Calculated properties

* LaMnAl11 in P-1, Hg substituting for Al (next to 10 Al), 1 in 22: r²SCAN electronic DOS in a window of about ±0.4 eV centered on the Fermi energy 0.436 states/eV per atom
* Co7Ni2 in P-31m, neutral Ni vacancy, 27-atom cell: HSE06 (remark: doubtful: the cells may be in different spin or electronic states, so their differences needn't come from the stated change) electronic DOS in a window of about ±0.4 eV centered on the Fermi energy 0.266 states/eV per atom, spin polarization near the Fermi level -36.89 %, net μ_spin per cell 45.16 μB, max. atomic spin moment m_s 2.144 μB
* HfTa2Nb5N8 in P1, No. 1, neutral N vacancy (site 7 of 8), 32-atom cell: PBEsol (remark: doubtful: it relaxed to a cell whose proportions differ from the given one's by over 8%) electronic DOS in a window of about ±0.4 eV centered on the Fermi energy 0.373 states/eV per atom
* NiCuSn2 in P-3m1, In substituting for Sn, 1 in 18: BEEF-vdW electronic DOS in a window of about ±0.4 eV centered on the Fermi energy 0.405 states/eV per atom
* MgV2O4 in Imma, No. 74, Ag-on-Mg substitution, 1 in 4: optB88-vdW electronic DOS in a window of about ±0.4 eV centered on the Fermi energy 0.431 states/eV per atom, spin polarization near the Fermi level 94.05 %, net μ_spin per cell 15 μB, max. atomic spin moment m_s 2.012 μB
* UAsS in P4/nmm, No. 129: HSE06 electronic DOS in a window of about ±0.4 eV centered on the Fermi energy 0.387 states/eV per atom, spin polarization near the Fermi level 61.16 %, max. atomic spin moment m_s 2.278 μB; vs measured: ordered moment 1.24 μB (for U, 4 K, neutron powder diffraction)
* IrCoZn6 in Pmm2, No. 25, neutral Zn vacancy (site 2 of 4), 32-atom cell: rev-vdW-DF2 electronic DOS in a window of about ±0.4 eV centered on the Fermi energy 0.431 states/eV per atom
* HfZrNb2Sn2 in I4mm, neutral Hf vacancy, 30-atom cell: HSE06 electronic DOS in a window of about ±0.4 eV centered on the Fermi energy 0.549 states/eV per atom
* Ni8Ge3Si in Imm2, No. 44: r²SCAN+rVV10 electronic DOS in a window of about ±0.4 eV centered on the Fermi energy 0.528 states/eV per atom
* TaV2Si6 in C222, No. 21: HSE06 electronic DOS in a window of about ±0.4 eV centered on the Fermi energy 0.289 states/eV per atom
* Ti2NbCo6Pt3 in Pm, No. 6, Ni-on-Pt substitution (next to 8 Co, 2 Nb and 2 Ti), 1 in 6: PBEsol electronic DOS in a window of about ±0.4 eV centered on the Fermi energy 0.944 states/eV per atom, spin polarization near the Fermi level -3.06 %, net μ_spin per cell 1.03 μB, max. atomic spin moment m_s 0.143 μB
* Rh4Zn2SnSi in P4/mmm, No. 123: HSE06 electronic DOS in a window of about ±0.4 eV centered on the Fermi energy 0.254 states/eV per atom
* La4Cu3S4O4 in Fmm2, No. 42, neutral O vacancy (site 2 of 2), 30-atom cell: r²SCAN+rVV10 electronic DOS in a window of about ±0.4 eV centered on the Fermi energy 0.005 states/eV per atom
* PtAg3 in P-6m2, Ni substituting for Pt, 1 in 9: HISS electronic DOS in a window of about ±0.4 eV centered on the Fermi energy 0.276 states/eV per atom
* CaAl2Si2 in P6_3/mmc, No. 194, neutral Ca vacancy, 30-atom cell: r²SCAN+rVV10 electronic DOS in a window of about ±0.4 eV centered on the Fermi energy 0.235 states/eV per atom
* BaCu2P2 in P4/nmm, neutral P vacancy (4-fold site), 30-atom cell: PBEsol (remark: doubtful: the average over energy may be far from the value at the Fermi level itself, and can even change the other way) electronic DOS in a window of about ±0.4 eV centered on the Fermi energy 0.347 states/eV per atom
* fluorite-type PtSn2, Nb-on-Sn substitution, 1 in 16: r²SCAN+rVV10+SOC electronic DOS in a window of about ±0.4 eV centered on the Fermi energy 0.352 states/eV per atom
* NiSeS in P2_13, No. 198: HSE06 electronic DOS in a window of about ±0.4 eV centered on the Fermi energy 0.525 states/eV per atom
* NaZr2AsTe2 in R-3m, No. 166: r²SCAN electronic DOS in a window of about ±0.4 eV centered on the Fermi energy 0.296 states/eV per atom
* titanium disilicide in P3_212, No. 153, Nb-on-Ti substitution, 1 in 9: PBEsol electronic DOS in a window of about ±0.4 eV centered on the Fermi energy 0.389 states/eV per atom
* BaLaAu2Zn2 in P-3m1: vdW-DF-cx electronic DOS in a window of about ±0.4 eV centered on the Fermi energy 0.721 states/eV per atom
* Pd13Au3 in Amm2, No. 38, Ni-on-Pd substitution (site 1 of 7), 1 in 26: PBEsol electronic DOS in a window of about ±0.4 eV centered on the Fermi energy 1.463 states/eV per atom, max. atomic spin moment m_s 0.974 μB
* AuAg2In in P4/mmm, No. 123, Pb-on-In substitution, 1 in 8: r²SCAN+SOC electronic DOS in a window of about ±0.4 eV centered on the Fermi energy 0.303 states/eV per atom
* NbPtSi in Pnma, Ta substituting for Nb, 1 in 8: WC electronic DOS in a window of about ±0.4 eV centered on the Fermi energy 0.565 states/eV per atom